Computed values

rhombohedral Cr2Se3 (space group R-3c, no. 167) by DFT (PBEsol) -> N(E) within ~0.2 eV of EF 0.107 states/eV per atom, spin polarization around the Fermi energy 77.82 %, maximum atom-resolved spin moment 2.904 μ_B; vs experiment: Cr2Se3 (R-3): ordered moment 2.6 μB (for Cr, 6.5 K, quoted from the magnetic structure study of Adachi et al.)
cubic Al2RuTi (space group F-43m, no. 216) by HSEsol -> calculated smallest valence-to-conduction band gap at the same k-point 0.854 eV
Pb2HgSn2S5 (space group R-3m) by DFT (r2SCAN) -> electron band mass 0.26 m_e
monoclinic Br5LiNa2Tl2 (space group C2/m, no. 12) by hybrid DFT (HSE06) -> calculated band gap 4.00 eV
triclinic AlCu2GaOSe3 (space group P1, no. 1) by DFT (PBEsol) -> incompressibility 74 GPa
monoclinic AsBiLu2O8 (space group C2, no. 5), (001) in-plane biaxial strain of +2.4% by PET-OMat-S (machine-learned potential) (remark: doubtful: the cells may differ in a second way, such as a distortion that only some of them made, so their differences needn't come from the stated change) -> V/N 12.6 A^3/atom
CuAu-ordered GaAlAs2 (space group P-4m2), at 3 GPa by PET-OMat-S (machine-learned potential) -> V/N 22.7 A^3/atom
hexagonal Si2W (space group P6_222, no. 180), ε_[11-20] = +1.6%, uniaxial by DFT (LDA) -> V/N 13.3 A^3/atom; vs experiment: unstrained Si2W (I4/mmm): volume 13.48 Å³/atom (diffraction)
orthorhombic CMo3N3Zr (space group Amm2, no. 38) by DFT (PBEsol) -> incompressibility 306 GPa
orthorhombic KLaSSe2Sr (space group Cmcm, no. 63) by HISS+SOC -> V/N 60.8 A^3/atom
half-Heusler AsCoTi, under 8 GPa by WC -> calculated smallest valence-to-conduction band gap at the same k-point 2.151 eV
orthorhombic Pd3PtSi4Ti2Zr2 (space group Fmm2, no. 42) by PET-OMat-S (machine-learned potential) -> V/N 17.9 A^3/atom
tetragonal H2LuO2Y (space group P-4m2, no. 115) by DFT (LDA) -> hole conductivity effective mass (directional harmonic mean) 1.506 m_e
hexagonal Ag2Mg3Sr (space group P6/mmm, no. 191) by PET-OMat-S (machine-learned potential) -> V/N 24.7 A^3/atom
hexagonal ordered W0.8Mo0.2C (space group P-6m2, no. 187) by rVV10 -> N(E) within ~0.2 eV of EF 0.153 states/eV per atom
CsNaPdH2 (space group I4mm) by DFT (PBEsol) -> lowest optical phonon frequency at Γ (imaginary shown as negative) 10.45 1/cm
ilmenite LiNbO3 by PBEsol+DMFT -> largest screened d-shell local moment in the paramagnetic phase 0.010 μ_B, largest equal-time local magnetic moment of any d shell 1.366 μ_B
tetragonal Al2AsBP2 (space group I-4m2, no. 119) by hybrid DFT (HSE06) -> calculated band gap 1.49 eV
trigonal GePt (space group P3m1, no. 156), fixed SnGe cell by DFT (r2SCAN) (remark: without LO-TO splitting) -> highest Γ-point phonon frequency 176 1/cm
tetragonal Ag4Au (space group I4/m, no. 87), under 10 GPa by mBEEF -> N(E) within ~0.2 eV of EF 0.243 states/eV per atom
monoclinic BrCl2Ga (space group C2/m, no. 12), under 1.5 GPa by rVV10 -> V/N 27.2 A^3/atom
monoclinic MgPb2Sn3Te6 (space group C2/m, no. 12) by DFT (LDA) -> hole conductivity effective mass (directional harmonic mean) 0.151 m_e
trigonal AgGaS2 (space group P3m1, no. 156) by DFT (LDA) (remark: doubtful) -> static εr 28.6; vs experiment: AgGaS2 (chalcopyrite, I-42d): static permittivity 8.37
tetragonal AgCuZr2 (space group P4mm, no. 99) by DFT (PBEsol) -> incompressibility 124 GPa